First-principles data

## NaTaN2 (R-3m, rhombohedral)
DFT (PBEsol) results
remark: doubtful
hole mass (harmonic mean over directions): 0.344 m_e

## MgTiSe3 (R-3, rhombohedral)
PET-OMAD-S (machine-learned potential) results
remark: without LO-TO splitting
highest zone-center phonon: 300 cm⁻¹

## ordered In0.25Ga0.75P (P-4m2, tetragonal)
DFT (LDA) results
theoretical smallest direct gap: 1.327 eV

## rocksalt SrTe (Fm-3m, cubic), at 2 GPa
DFT (PBEsol) results
electron effective mass: 0.31 electron masses

## CaCN2 (R-3m, rhombohedral), +0.75% biaxial strain in the (0001) plane
DFT (PBEsol) results
theoretical smallest direct gap: 4.316 eV

## β1-Cu3Al, +2.4% biaxial strain in the (001) plane
AM05 results
volume: 12.1 Å³ per atom

## Ga2AlAs3 (I-4m2, tetragonal)
GLLB-SC results
theoretical band gap: 1.60 eV

## face-centered cubic Hf
PET-OMAD-S (machine-learned potential) results
volume: 21.6 Å³ per atom
expt.: Hf (P63/mmc): volume 22.38 Å³/atom (diffraction)